DFT results

| compound | space group | system | functional | remark | result | experiment |
|---|---|---|---|---|---|---|
| trigonal MoS7SeTa3 | P3m1 | - | PBE+D3(BJ) | - | volume 19 Å³ per atom | - |
| SSe2Sn2Te | - | 2D sheet | PBE+D3(BJ) | - | density of states within about 0.2 eV of the Fermi level 0.242 states/eV per atom | - |
| calcite-type nickel(II) carbonate | - | - | DFT-r2SCAN | not the ground state | largest spin moment on one atom 1.712 μB | ordered moment 1.9 μB (for Ni, at 4.5 K, by neutron diffraction, on a powder) |
| ScAlN2 | P4/mmm | +1.6% biaxial strain in the (110) plane | MACE-MPA-0 (machine-learned potential) | - | lowest optical phonon at the zone centre (negative if imaginary) -119.9 cm⁻¹ | - |
| ScGe2SbTe5 | P3m1 | -2% biaxial strain in the (0001) plane | rev-vdW-DF2 | - | energy relative to the unstrained cell 6.315 meV/atom; mean in-plane stress, positive in tension -1.770 GPa | - |
| orthorhombic Co2Rh3Ti3 | Pbam | - | DFT-PBE | - | largest spin moment on one atom 0.000 μB | - |
| orthorhombic Ca4FeSc | Pnma | - | DFT-PBE | - | lattice constant a 7.253 Å; lattice constant b 16.21 Å; lattice constant c 6.504 Å | - |
| WSSe | P-3m1 | -1% uniaxial strain along [11-20] | MS2 | - | calculated smallest direct gap 1.814 eV | WSSe (alloy, P63/mmc): optical gap 1.77 eV (1 layer, micro-photoluminescence peak) |